r²SCAN gives CsGdO2 (P63/mmc) a cell volume per atom of 19 Å³ per atom.
r²SCAN predicts that lithium nickel oxide (Li₄Ni₅O₇) (P3̄m1) has a cell volume per atom of 9 Å³ per atom.
Experimentally, NaLi3SiO4 (I41/a) has a volume of 10.20 Å³/atom (293 K, diffraction). r²SCAN predicts that NaLi3SiO4 (P1) has a cell volume per atom of 10 Å³ per atom.
r2SCAN+rVV10 predicts that the Hf-Pt-Pb compound HfPtPb (Cmcm) has a cell volume per atom of 24 Å³ per atom.
r²SCAN gives ScOCl (scandium oxide chloride) (R3̄m) a cell volume per atom of 17 Å³ per atom.
r²SCAN gives lead lanthanum fluoride (Pb₂LaF₇) (C2/m) (nonmagnetic calculation) a cell volume per atom of 16 Å³ per atom.
HSE gives ZnGe₃AsF (Imma) a cell volume per atom of 21 Å³ per atom.
Experimentally, NaMgH3 (Pnma) has a volume of 11.38 Å³/atom (diffraction). r²SCAN gives NaMgH3 (Pnma) a cell volume per atom of 11 Å³ per atom.
r²SCAN gives calcium ruthenium boride (CaRu₂B₂) (Fddd) a cell volume per atom of 14 Å³ per atom.
r²SCAN gives cobalt nickel silicide (CoNiSi) (P6̄2m) a cell volume per atom of 11 Å³ per atom.
r2SCAN+rVV10 gives Sr2SiSe4 (P21/m) a cell volume per atom of 27 Å³ per atom.
Measurements on ZnS (R3m) find a volume of 19.85 Å³/atom (15-layer polytype, diffraction). HSE predicts that 15R-zinc monosulfide has a cell volume per atom of 20 Å³ per atom.
When FeAsO4 (P21/c) is measured, the volume is 12.36 Å³/atom (diffraction). r2SCAN+U predicts that FeAsO₄ (iron(III) arsenate) (I4̄) has a cell volume per atom of 18 Å³ per atom.
Measurements on TaMoN (P4/nmm) find a volume of 12.34 Å³/atom (diffraction). GGA-PBE gives TaMoN (P4/nmm) a cell volume per atom of 12 Å³ per atom.
r²SCAN predicts that plutonium nickel silicide (PuNi₂Si₂) (I4/mmm) has a cell volume per atom of 15 Å³ per atom.
r2SCAN+rVV10 gives ordered Sn₀.₅Si₀.₅O₂ (Cmcm) a cell volume per atom of 12 Å³ per atom.
r2SCAN+rVV10 gives sodium lutetium bromide (Na₃LuBr₆) (C2) a cell volume per atom of 29 Å³ per atom.
As measured, ZrIr2 (Fd-3m) has a volume of 16.61 Å³/atom (diffraction). r²SCAN predicts that the Zr-Ir compound ZrIr₂ (Pnma) has a cell volume per atom of 16 Å³ per atom.
r²SCAN gives La₂CaS₃F₂ (I4/mmm) a cell volume per atom of 21 Å³ per atom.
GGA-PBE gives the Cs-Rh-Pt-Pb compound CsRhPtPb₂ (I4̄m2) a cell volume per atom of 31 Å³ per atom.
r²SCAN predicts that calcium palladium fluoride (CaPdF₄) (I4/mcm) has a cell volume per atom of 13 Å³ per atom.
r²SCAN gives CaAcAgSi2 (Cmcm) a cell volume per atom of 25 Å³ per atom.
As measured, TiS3 (P21/m) has a volume of 18.12 Å³/atom (293 K, diffraction). vdW-DF-cx predicts that TiS3 (P21/m) has a cell volume per atom of 18 Å³ per atom.
GGA-PBE predicts that the Ba-Lu-Rh compound BaLu₄Rh₅ (P4/mmm) has a cell volume per atom of 20 Å³ per atom.
r²SCAN predicts that SrPtSi (P213) has a cell volume per atom of 23 Å³ per atom.
Experiment gives YAlGe (Cmcm) a volume of 20.31 Å³/atom (diffraction). r²SCAN predicts that YAlGe (Cmcm) has a cell volume per atom of 20 Å³ per atom.
When HgIn2S4 (Fd-3m) is measured, the volume is 22.57 Å³/atom (diffraction). r2SCAN+rVV10 gives HgIn2S4 (P21/m) a cell volume per atom of 25 Å³ per atom.
r²SCAN gives yttrium ruthenium germanide (YRuGe) (P4/nmm) a cell volume per atom of 20 Å³ per atom.
GGA-PBE predicts that copper zinc telluride (CuZn₃Te₄) (P6₃mc) has a cell volume per atom of 28 Å³ per atom.
r2SCAN+rVV10 gives ThGeTe (I4/mmm) a cell volume per atom of 27 Å³ per atom.
r2SCAN+rVV10 gives lanthanum silver carbide (LaAgC) (P2₁/c) (nonmagnetic calculation) a cell volume per atom of 20 Å³ per atom.
r2SCAN+rVV10 predicts that PdPS (palladium phosphide sulfide) (C2/c) has a cell volume per atom of 18 Å³ per atom.